DFT results

orthorhombic LaScO3 (lanthanum scandium oxide) (space group Imma), cell parameters taken from LaYO3 by r²SCAN → bulk modulus 81 GPa
monoclinic Mo3S4Se2 (space group Cm), (001) in-plane biaxial strain of +1.5% by GFN1-xTB (tight binding) (remark: doubtful: it relaxed to a cell whose proportions differ from the given one's by over 8%) → volume 18.6 Å³/atom
C14H18Br2At2N2 (space group P-1) by PET-MAD-S 1.6 (machine-learned potential) → volume 13.8 Å³/atom
orthorhombic Ta-Rh compound Ta3Rh5 (space group Cmmm), (010) in-plane biaxial strain of +2.4% by mBEEF → density of states within about 0.2 eV of the Fermi level 0.783 states/eV per atom
FeMn3Pd3 (space group P1) by DFT-LDA → net magnetic moment 0.00 μB/atom
trigonal Mn-Rh-Ga compound MnRh3Ga2 (space group P-3m1), moments alternating up-down-up-down by WC (remark: doubtful) → energy relative to the parallel start 19.70 meV per Mn atom
tetragonal cesium chromium selenide (Cs4CrSe4) (space group I-42m) by DFT-LDA → net magnetic moment 0.22 μB/atom
tetragonal Fe-Co-Ni compound FeCo2Ni (space group I-4m2) by DFT-LDA → density of states within about 0.2 eV of the Fermi level 1.007 states/eV per atom, mean Fermi velocity 2.751 10⁵ m/s, spin polarisation near the Fermi level -26.08 %, largest spin moment on one atom 2.437 μB, magnetocrystalline anisotropy (positive for an easy axis) 0.036 meV/atom, magnetocrystalline anisotropy per volume (positive for an easy axis) 0.572 MJ/m³
tetragonal cesium thallium tantalum selenide (CsTl2TaSe4) (space group I-42m) by HSE (remark: doubtful: it includes the strain energy of another functional's geometry) → formation energy -0.88 eV/atom
tetragonal gadolinium manganese silicide (GdMnSi) (space group P4/nmm), (100) in-plane biaxial strain of +0.5% by r²SCAN → net magnetic moment 3.22 μB/atom; vs experimental value: unstrained GdMnSi (P4/nmm): saturation moment per atom 1.667 μB (magnetisation)
cubic Rb2KNF6 (space group Fm-3m) by r²SCAN → mean electron effective mass 1.98 m_e
hexagonal La-Co compound LaCo (space group P6_3/mmc), (0001) in-plane biaxial strain of -0.5% by PBEsol+SOC → density of states within about 0.2 eV of the Fermi level 0.720 states/eV per atom, largest spin moment on one atom 0.674 μB, largest orbital moment on one atom, in size 0.027 μB
monoclinic Ga4Al2AsSb5 (space group C2), (001) in-plane biaxial strain of -1% by MACE-MPA-0 (machine-learned potential) → energy relative to the unstrained cell 1.568 meV/atom, mean in-plane stress, positive in tension -0.883 GPa
Li2PbNb2O7 (space group I4/mmm) by r²SCAN → volume 11.8 Å³/atom
tetragonal Ti-Pt compound TiPt8 (space group I4/mmm), [110] axis strained uniaxially by -3% by PET-MAD-S 1.6 (machine-learned potential) → energy relative to the unstrained cell 8.694 meV/atom, uniaxial stress, positive in tension -5.913 GPa
tetragonal Sr-Mg-Al compound SrMg6Al2 (space group P4/mmm) by TM → volume 23.6 Å³/atom
hexagonal NpN (neptunium mononitride) (space group P6_3mc) by DFT-LDA → formation energy -0.68 eV/atom; vs experimental value: NpN (Fm-3m): formation enthalpy -305 kJ/mol (298.15 K, assessed value, from vaporisation data near 2000 K, vapour pressure measurements)
AgCu2GaTe4 (space group I-42m) by r²SCAN+D4 (remark: doubtful: it includes the strain energy of another functional's geometry) → formation energy -0.17 eV/atom
Hg2MgSTe2 (space group I-4m2) by HSE → computed band gap 1.05 eV
orthorhombic Sc2ZrNiCu2Ga3 (space group Imm2) by GGA-PBEsol → volume 15.6 Å³/atom
monoclinic Ga4TeS3 (space group C2/m), ordered P1 structure with 44% unlike-atom pairs by r²SCAN+D3(BJ) → computed band gap 1.43 eV
tetragonal hafnium iron platinum antimonide (Hf2FePtSb2) (space group I-42d) by MACE-MPA-0 (machine-learned potential) → shear modulus (Hill average) 43.65 GPa, Young's modulus (Hill average) 118.5 GPa, elastic constant C11 198.8 GPa, elastic constant C12 114.4 GPa, elastic constant C13 104.3 GPa, elastic constant C33 205.9 GPa
orthorhombic Zn-Ga-Sn-Bi compound ZnGaSnBi3 (space group Imm2) by HSE → density of states within about 0.2 eV of the Fermi level 0.068 states/eV per atom
Pb2Ge3O8 (space group C2/m) by HSE06+BSE → refractive index at 589 nm with excitons 2.191
orthorhombic niobium arsenide (Nb5As) (space group Cmmm) by GGA-PBEsol → volume 16.9 Å³/atom
rhombohedral Ba-Ag-Al compound BaAgAl2 (space group R-3m) by PET-OMat-S (machine-learned potential) → bulk modulus 40 GPa
cubic barium manganese tantalum oxide (Ba2MnTaO6) (space group Fm-3m) by PET-OMat-S (machine-learned potential) → volume 13.9 Å³/atom
trigonal V3S4Se2 (space group P3m1) by HSE06+D3(BJ) (remark: doubtful) → computed band gap 0.23 eV
rhombohedral magnesium cadmium zinc oxide (Mg2CdZn4O7) (space group R3m), [0001] axis strained uniaxially by -4.5% by HSE → computed band gap 2.12 eV
trigonal Mg-Pd-Ga compound Mg3Pd4Ga2 (space group P-3m1), (0001) in-plane biaxial strain of +2.4% by MACE-MPA-0 (machine-learned potential) → energy relative to the unstrained cell 11.36 meV/atom, mean in-plane stress, positive in tension 4.559 GPa
WC-type molybdenum monophosphide, (11-20) in-plane biaxial strain of -2% by PBEsol+SOC → density of states within about 0.2 eV of the Fermi level 0.397 states/eV per atom, mean Fermi velocity 6.118 10⁵ m/s, energy relative to the unstrained cell 17.44 meV/atom, mean in-plane stress, positive in tension -9.887 GPa
hexagonal hafnium cobalt telluride (Hf6CoTe2) (space group P-62m), cell parameters taken from Hf6CoSe2 by r²SCAN+rVV10 → density of states within about 0.2 eV of the Fermi level 0.467 states/eV per atom